Simulation summary

## CdZnTe2 (Cm), Li substituting for Zn (site 3 of 4), 1 in 12
SG4 results
computed largest energy gap near the Fermi level: 0.676 eV
computed E_LUMO − E_HOMO: 0.000 eV

## Hf2PtS3Se3, neutral missing sulfur atom (site 1 of 3) in a sheet, 27-atom cell
HSE06 results
computed largest energy gap near the Fermi level: 0.770 eV
computed E_LUMO − E_HOMO: 0.770 eV

## Ga2TeS, Sn substituting for Ga (next to 1 Ga and 3 Te) in a sheet, 1 in 18
HSEsol results
computed largest energy gap near the Fermi level: 1.008 eV
largest atomic spin magnetic moment: 0.232 μ_B

## orthorhombic LaYO3 (Pnma), As substituting for O (4-fold site), 1 in 24
DD-RSH-CAM results
computed largest energy gap near the Fermi level: 2.754 eV
computed E_LUMO − E_HOMO: 2.040 eV
total spin moment per cell: 1 μ_B
largest atomic spin magnetic moment: 0.501 μ_B

## tetragonal MgHgSi2As4 (I-4), tin on the arsenic site, 1 in 20
HSE06 results
computed largest energy gap near the Fermi level: 0.765 eV
computed E_LUMO − E_HOMO: 0.000 eV

## 2H-stannic sulfide (P-3m1), yttrium on the tin site, 1 in 9
HSE06+D3(BJ) results
computed largest energy gap near the Fermi level: 1.990 eV
computed E_LUMO − E_HOMO: 0.000 eV
expt.: undoped SnS2 (CdI2 type, P-3m1): band gap = 2.21 eV (single crystal, 300 K, indirect, allowed transitions, optical absorption)

## scheelite-type BaWO4 (I41/a), Gd substituting for W, 1 in 4
PBEsol results
computed largest energy gap near the Fermi level: 2.791 eV
computed E_LUMO − E_HOMO: 0.035 eV

## monoclinic In3GaAl2P6 (Pm), neutral antisite phosphorus on the aluminum sublattice (site 1 of 2), 24-atom cell
rMGGAC results
computed largest energy gap near the Fermi level: 0.660 eV
computed E_LUMO − E_HOMO: 0.084 eV

## Ruddlesden-Popper distrontium titanate, selenium on the oxygen site (next to 2 Ti), 1 in 20
RS-DDH results
computed largest energy gap near the Fermi level: 3.362 eV
computed E_LUMO − E_HOMO: 3.362 eV
expt.: undoped Sr2TiO4 (I4/mmm): band gap = 3.52 eV (powder, 295 K, diffuse reflectance)

## trigonal Mg2ZnO3 (P-3m1)
r2SCAN0 results
computed largest energy gap near the Fermi level: 6.238 eV
computed E_LUMO − E_HOMO: 6.238 eV

## tetragonal Cd6SSe2Te3 (P-4m2), neutral antisite cadmium on the tellurium sublattice (site 1 of 2), 24-atom cell
N12-SX results
remark: doubtful: the moment doesn't fit the electron count, so bands are partly filled on this k-mesh
computed largest energy gap near the Fermi level: 0.405 eV
computed E_LUMO − E_HOMO: 0.000 eV
total spin moment per cell: 1.001 μ_B
largest atomic spin magnetic moment: 0.071 μ_B

## scandium(III) iodide, 2D slab
LDA (VWN) results
computed largest energy gap near the Fermi level: 2.147 eV
computed E_LUMO − E_HOMO: 2.147 eV

## monoclinic InAl7P4As4 (Pm), neutral antisite arsenic on the phosphorus sublattice (site 4 of 4), 32-atom cell
DD-r2SCANH results
computed largest energy gap near the Fermi level: 2.544 eV
computed E_LUMO − E_HOMO: 2.544 eV

## orthorhombic Zn8SSeTe6 (Pmm2), neutral missing tellurium atom (site 2 of 3), 32-atom cell
MN12-SX results
computed largest energy gap near the Fermi level: 2.285 eV
computed E_LUMO − E_HOMO: 2.285 eV

## tetragonal digallium pentatelluride (I4/m), germanium on the tellurium site (4-fold site), 1 in 20
HSE06 results
computed largest energy gap near the Fermi level: 1.406 eV
computed E_LUMO − E_HOMO: 1.406 eV
expt.: Ga2Te5 (I4/m): smallest direct gap = 1.36 eV (film, optical absorption corrected for scattering)

## trigonal CsTiO6I (P312)
HSE06 results
computed largest energy gap near the Fermi level: 3.796 eV
computed E_LUMO − E_HOMO: 3.796 eV

## orthorhombic Al4PAsSb2 (Pmm2)
HSE06 results
computed largest energy gap near the Fermi level: 1.262 eV
computed E_LUMO − E_HOMO: 1.262 eV

## rhombohedral GaAl5N5P (R3), boron on the aluminum site (site 1 of 3), 1 in 10
LDA results
computed largest energy gap near the Fermi level: 2.227 eV
computed E_LUMO − E_HOMO: 2.227 eV

## monoclinic Sr2NiPoO6 (C2/m), selenium on the oxygen site (5-fold site), 1 in 18
HSE06 results
computed largest energy gap near the Fermi level: 1.003 eV
computed E_LUMO − E_HOMO: 1.003 eV

## Bi2Sb2S3Te3, cadmium on the bismuth site in a sheet, 1 in 4
HSE06 results
computed largest energy gap near the Fermi level: 1.057 eV
computed E_LUMO − E_HOMO: 0.000 eV
largest atomic spin magnetic moment: 0.170 μ_B

## monoclinic Ga4Al4ON7 (Cm), far pair
AM05 results
computed largest energy gap near the Fermi level: 1.999 eV
computed E_LUMO − E_HOMO: 0.000 eV

## tetradymite (Bi2Te2S) (R-3m), Sb substituting for Bi, 1 in 14
HSE06+D3 results
computed largest energy gap near the Fermi level: 0.834 eV
computed E_LUMO − E_HOMO: 0.834 eV
expt.: undoped Bi2Te2S (R-3m): band gap = 0.22 eV (polycrystal, from the Seebeck coefficient against temperature)

## AlPSiS, neutral missing silicon atom in a sheet, 48-atom cell
PBEsol results
computed largest energy gap near the Fermi level: 1.246 eV
computed E_LUMO − E_HOMO: 0.135 eV

## triclinic Cs2Al2P2O9 (P-1)
PBEsol+D3(BJ) results
computed largest energy gap near the Fermi level: 4.971 eV
computed E_LUMO − E_HOMO: 4.971 eV